{"compound": "Sc4GaAl3N8", "space_group": "Cm", "system": "neutral H interstitial defect, 32-atom simulation cell", "method": "HSE", "calculated maximum gap around the Fermi energy [eV]": 3.167, "calculated gap between the highest occupied and lowest unoccupied levels [eV]": 0.000}
{"compound": "InGa4N5", "space_group": "Imm2", "method": "RS-DDH", "calculated maximum gap around the Fermi energy [eV]": 2.280, "calculated gap between the highest occupied and lowest unoccupied levels [eV]": 2.280, "expt.": "InGa4N5 (alloy, P63mc): band gap = 2.58 eV (film, 51 nm, band-edge photoluminescence peak)"}
{"compound": "HfZrO4", "space_group": "I41md", "method": "r2SCAN+D3(BJ)", "calculated maximum gap around the Fermi energy [eV]": 4.831, "calculated gap between the highest occupied and lowest unoccupied levels [eV]": 4.831}
{"compound": "In2Ga4Te3S3", "system": "Sb-for-Te substitution (next to 1 Ga and 2 In) in a sheet, x_Sb = 16.7%", "method": "GGA-PBEsol", "calculated maximum gap around the Fermi energy [eV]": 0.594, "calculated gap between the highest occupied and lowest unoccupied levels [eV]": 0.000}
{"compound": "LaCuCdAs2", "space_group": "P3m1", "system": "Zn-for-Cu substitution, on 1 of 6 sublattice sites", "method": "HSE", "calculated maximum gap around the Fermi energy [eV]": 0.554, "calculated gap between the highest occupied and lowest unoccupied levels [eV]": 0.000}
{"compound": "SrH2PbO2Br2", "space_group": "Cm", "method": "DSH", "calculated maximum gap around the Fermi energy [eV]": 5.414, "calculated gap between the highest occupied and lowest unoccupied levels [eV]": 5.414}
{"compound": "BaSr3Zr4O12", "space_group": "Pm", "method": "HISS", "calculated maximum gap around the Fermi energy [eV]": 5.955, "calculated gap between the highest occupied and lowest unoccupied levels [eV]": 5.955}
{"compound": "V3O7", "space_group": "Pmmn", "method": "revM11", "remark": "doubtful", "calculated maximum gap around the Fermi energy [eV]": 8.299, "calculated gap between the highest occupied and lowest unoccupied levels [eV]": 8.299}
{"compound": "Sc4HfTiO10", "space_group": "Cm", "system": "Cd-for-Sc substitution (site 1 of 4), on 1 of 12 sublattice sites", "method": "HSE", "calculated maximum gap around the Fermi energy [eV]": 2.848, "calculated gap between the highest occupied and lowest unoccupied levels [eV]": 2.032, "net spin magnetization integrated over the cell [μ_B]": 1, "maximum local spin moment [μ_B]": 0.543}
{"compound": "alpha-Al2O3", "space_group": "R-3c", "system": "Cu substituting for Al, 1 in 16", "method": "HSE", "calculated maximum gap around the Fermi energy [eV]": 4.863, "calculated gap between the highest occupied and lowest unoccupied levels [eV]": 3.082, "net spin magnetization integrated over the cell [μ_B]": 2, "maximum local spin moment [μ_B]": 1.033, "expt.": "undoped Al2O3 (α, R-3c): band gap = 8.7 eV (single crystal)"}
{"compound": "In6P4AsSb", "space_group": "P3m1", "method": "HSE", "calculated maximum gap around the Fermi energy [eV]": 0.232, "calculated gap between the highest occupied and lowest unoccupied levels [eV]": 0.232}
{"compound": "MgCd2SSe2", "space_group": "Imm2", "system": "As-for-Se substitution, on 1 of 10 sublattice sites", "method": "DFT-LDA", "remark": "doubtful: the moment doesn't fit the electron count, so bands are partly filled on this k-mesh", "calculated maximum gap around the Fermi energy [eV]": 0.465, "calculated gap between the highest occupied and lowest unoccupied levels [eV]": 0.000}
{"compound": "In3Al2N5", "space_group": "I-4m2", "system": "neutral Al vacancy, 50-atom cell", "method": "HSE", "remark": "doubtful", "calculated maximum gap around the Fermi energy [eV]": 0.705, "expt.": "Al0.40In0.60N (alloy, P63mc): optical gap = 2.3 eV (film, 298 K, apparent gap, high residual carrier concentration, optical transmittance)"}
{"compound": "Ga5Al2Sb7", "space_group": "I-4m2", "system": "Ge-for-Sb substitution (site 4 of 4), on 1 of 14 sublattice sites", "method": "r²SCAN", "calculated maximum gap around the Fermi energy [eV]": 0.741, "calculated gap between the highest occupied and lowest unoccupied levels [eV]": 0.000}
{"compound": "Ti5Pt3Ni2Ge5", "space_group": "C2", "method": "HSE", "calculated maximum gap around the Fermi energy [eV]": 1.035, "calculated gap between the highest occupied and lowest unoccupied levels [eV]": 1.035}
{"compound": "antifluorite Mg2C", "system": "Mn-for-Mg substitution, on 1 of 32 sublattice sites", "method": "DSH", "calculated maximum gap around the Fermi energy [eV]": 1.405, "calculated gap between the highest occupied and lowest unoccupied levels [eV]": 1.405, "net spin magnetization integrated over the cell [μ_B]": 5, "maximum local spin moment [μ_B]": 4.518}
{"compound": "MgCd5Te6", "space_group": "R3", "system": "neutral vacancy on the Cd sublattice (site 3 of 3), 24-atom simulation cell", "method": "HISS", "remark": "doubtful: the moment doesn't fit the electron count, so bands are partly filled on this k-mesh", "calculated maximum gap around the Fermi energy [eV]": 1.724, "calculated gap between the highest occupied and lowest unoccupied levels [eV]": 0.000, "net spin magnetization integrated over the cell [μ_B]": 0.753, "maximum local spin moment [μ_B]": 0.245}
{"compound": "YSc5InN7", "space_group": "R3m", "system": "neutral Y-on-Sc antisite (site 2 of 5), 42-atom cell", "method": "HSE", "calculated maximum gap around the Fermi energy [eV]": 1.302, "calculated gap between the highest occupied and lowest unoccupied levels [eV]": 1.302}
{"compound": "RbCuC2", "space_group": "P42/mmc", "system": "N substituting for C, 1 in 16", "method": "HSE", "calculated maximum gap around the Fermi energy [eV]": 2.813, "calculated gap between the highest occupied and lowest unoccupied levels [eV]": 0.000}
{"compound": "Cr2CoGaO6", "space_group": "R3", "method": "GGA-PBEsol", "remark": "doubtful", "calculated maximum gap around the Fermi energy [eV]": 0.654}
{"compound": "CuBS2", "space_group": "I-42d", "system": "Sn substituting for Cu, 1 in 8", "method": "r²SCAN", "calculated maximum gap around the Fermi energy [eV]": 0.542, "calculated gap between the highest occupied and lowest unoccupied levels [eV]": 0.000, "expt.": "CuBS2 (I-42d): optical gap = 3.61 eV (at an unstated temperature, by diffuse reflectance, on a powder)"}
{"compound": "Zr2Sn3S5Se5", "space_group": "P3m1", "system": "Cl-for-S substitution (site 3 of 5), on 1 of 15 sublattice sites", "method": "rVV10", "remark": "doubtful: the moment doesn't fit the electron count, so bands are partly filled on this k-mesh", "calculated maximum gap around the Fermi energy [eV]": 0.210, "calculated gap between the highest occupied and lowest unoccupied levels [eV]": 0.000}
{"compound": "HgZnSe2", "space_group": "P1", "system": "neutral Zn on the Hg site (site 1 of 2), 32-atom simulation cell", "method": "B3PW91", "calculated maximum gap around the Fermi energy [eV]": 1.183, "calculated gap between the highest occupied and lowest unoccupied levels [eV]": 1.183}
{"compound": "GaAlPSb", "space_group": "P-4m2", "method": "DFT-LDA", "calculated maximum gap around the Fermi energy [eV]": 0.364, "calculated gap between the highest occupied and lowest unoccupied levels [eV]": 0.364}
{"compound": "K2SrZn2S4", "space_group": "C2/m", "system": "neutral K vacancy, 27-atom cell", "method": "MS1", "remark": "doubtful", "calculated maximum gap around the Fermi energy [eV]": 3.007}
{"compound": "BaSi4O9", "space_group": "P-6c2", "system": "Te substituting for Si (6-fold site), 1 in 8", "method": "evGW0@r2SCAN", "calculated maximum gap around the Fermi energy [eV]": 5.513, "calculated gap between the highest occupied and lowest unoccupied levels [eV]": 5.513}
{"compound": "Pb7S5Se2", "space_group": "I4/mmm", "method": "r²SCAN", "calculated maximum gap around the Fermi energy [eV]": 0.441, "calculated gap between the highest occupied and lowest unoccupied levels [eV]": 0.441}
{"compound": "KTlS3", "space_group": "Cc", "method": "r²SCAN", "calculated maximum gap around the Fermi energy [eV]": 1.160, "calculated gap between the highest occupied and lowest unoccupied levels [eV]": 1.160}
{"compound": "LiNbO3-type ZnSnO3", "space_group": "R3c", "system": "Te-for-Zn substitution, on 1 of 8 sublattice sites", "method": "HSE", "calculated maximum gap around the Fermi energy [eV]": 1.780, "calculated gap between the highest occupied and lowest unoccupied levels [eV]": 0.000, "expt.": "undoped ZnSnO3 (R3c): band gap = 3.4 eV"}
{"compound": "Ni2GeO4", "space_group": "Fd-3m", "system": "Li-for-Ge substitution, on 1 of 4 sublattice sites", "method": "r²SCAN", "calculated maximum gap around the Fermi energy [eV]": 0.770, "calculated gap between the highest occupied and lowest unoccupied levels [eV]": 0.000}
{"compound": "TiGeO4", "space_group": "Pmmm", "method": "GW (G0W0@r2SCAN)", "calculated maximum gap around the Fermi energy [eV]": 3.307, "calculated gap between the highest occupied and lowest unoccupied levels [eV]": 3.307}
{"compound": "LiBaInCl6", "space_group": "P312", "system": "Se-for-Cl substitution, x_Se = 5.56%", "method": "HSE", "remark": "doubtful", "calculated maximum gap around the Fermi energy [eV]": 2.003}